Calculated properties

rhombohedral LuPo$_{2}$Tl(11$\bar{2}$0) (R$\bar{3}$m) (film 8.8 angstroms in thickness) was studied in HSE06, where its calculated smallest direct gap equals 1.702 eV.
Within HISS+SOC, cubic BaBiHgNa (F$\bar{4}$3m) is found to have a calculated smallest direct gap of 0.809 eV.
Within HSE06, monoclinic F$_{8}$SiSr$_{2}$ (C2/m) is found to have a calculated smallest direct gap of 8.901 eV.
Within TPSS, the (001) surface of CdTe (Pnma) (11.5 Å film) is found to have a calculated smallest direct gap of 1.440 eV. Measurements on bulk CdTe (F-43m) find a band gap of 1.5 eV (bulk).
Within PBEsol, orthorhombic Ag$_{2}$RaS$_{4}$Sn(010) (I222) (film 14.5 angstroms in thickness) is found to have a calculated smallest direct gap of 0.941 eV.
Within HSE06, orthorhombic AgNbRb$_{2}$S$_{4}$(010) (Fddd) (film 13.5 angstroms in thickness) is found to have a calculated smallest direct gap of 2.679 eV.
LaTaO4 (I41/a) was studied in HSE06, where its calculated smallest direct gap equals 6.502 eV.
tetragonal CaCu$_{2}$GeS$_{4}$(100) (I$\bar{4}$2m) (film 14.5 angstroms in thickness) was studied in r2SCAN+rVV10, where its calculated smallest direct gap equals 1.510 eV.
Within HSE06+D3, monoclinic hafnium pentatelluride (Cm) is found to have a calculated smallest direct gap of 0.883 eV. When HfTe5 (Cmcm) is measured, the band gap is 0.03 eV (single crystal, Arrhenius fit of resistivity).
Within HSE06+D3, PH4Br (P4/nmm) is found to have a calculated smallest direct gap of 5.470 eV and a hole mass (harmonic mean over directions) of 2.189 m_e.
tetragonal Ag$_{2}$GeHgTe$_{4}$(100) (I$\bar{4}$2m) (film 12.7 angstroms in thickness) was studied in HSE06, where its calculated smallest direct gap equals 1.252 eV.
half-Heusler lithium zinc arsenide(110) (F$\bar{4}$3m) (film 12.5 angstroms in thickness) was studied in HSE06, where its calculated smallest direct gap equals 1.577 eV. Experiment gives bulk LiZnAs (F-43m) a band gap of 1.51 eV (300 K, optical absorption edge).
CsRbAuCl (R3m) was studied in MS0, where its calculated smallest direct gap equals 3.435 eV.
rhombohedral O$_{6}$Pb$_{3}$Sn (R$\bar{3}$) was studied in HSEsol, where its calculated smallest direct gap equals 2.513 eV.
Within HISS+SOC, orthorhombic Hg$_{2}$InRbTe$_{4}$ (I222) is found to have a calculated smallest direct gap of 2.184 eV.
tetragonal InNSr(100) (P4/nmm) (film 7.7 angstroms in thickness) was studied in HSE06 (remark: doubtful: the gap is so narrow that the bands may be crossed or inverted), where its calculated smallest direct gap equals 0.854 eV.
Within r2SCAN+SOC, the (010) surface of Cu2SnTe3 (Imm2) (6.4 Å film) (remark: doubtful: the gap is so narrow that the bands may be crossed or inverted) is found to have a calculated smallest direct gap of 0.211 eV.
Within HSE06, orthorhombic hafnia(110) (Pca2$_{1}$) (film 10.9 angstroms in thickness) is found to have a calculated smallest direct gap of 5.305 eV. Experiment gives bulk HfO2 (phase not stated) a smallest direct gap of 5.9 eV.
Within HISS, the (10-11) surface of Na2ThAs2 (P-3m1) (17.2 Å film) is found to have a calculated smallest direct gap of 0.749 eV.
tetragonal cadmium silicon phosphide(110) (I$\bar{4}$2d) (film 10.0 angstroms in thickness) was studied in r²SCAN, where its calculated smallest direct gap equals 1.287 eV. When bulk CdSiP2 (chalcopyrite, I-42d) is measured, the smallest direct gap is 2.75 eV (300 K, A, B, C transitions unresolved, electroreflectance).
trigonal ordered Sn$_{0.25}$Si$_{0.25}$Ge$_{0.5}$(10$\bar{1}$0) (P$\bar{3}$m1) (7.1 Å layer with hydrogen surface passivation) was studied in SOGGA, where its calculated smallest direct gap equals 0.607 eV.
tetragonal Cs$_{2}$H$_{4}$Ni(100) (I4/mmm) (film 12.2 angstroms in thickness) was studied in HSEsol, where its calculated smallest direct gap equals 2.737 eV.
Within r²SCAN, hexagonal AsBiNa$_{6}$(11$\bar{2}$0) (P$\bar{6}$m2) (film 13.1 angstroms in thickness) is found to have a calculated smallest direct gap of 0.291 eV.
Sc3AuO6 (P-1) was studied in N12-SX, where its calculated smallest direct gap equals 3.947 eV.